Calculated properties

## α-beryllium iodide [Ibam, no. 72], under uniaxial strain of +0.8% in the [001] direction
PBE+D3(BJ) results
a: 5.945 Å
lattice constant b: 11.23 Å
lattice constant c: 6.024 Å
volumetric mass density: 4.340 g/cm^3
mean distance to the closest neighbouring atom: 2.420 Å
shortest center-to-vertex distance in the I coordination polyhedron: 2.420 Å
observed: BeI2 (Ibam): a = 6.025, b = 11.316, c = 6.035 Å (diffraction, on the paper's own axes); unstrained BeI2 (orthorhombic, Ibam): density = 4.325 g/cm³ (298 K)

## Cu₃PtAs₂ [P4̄m2, no. 115], +4.5% shear deformation between [001] and [110]
LDA results
mean distance to the closest neighbouring atom: 2.435 Å
shortest center-to-vertex distance in the Cu coordination polyhedron: 2.369 Å
maximum first-shell Cu–neighbour separation r_max: 2.746 Å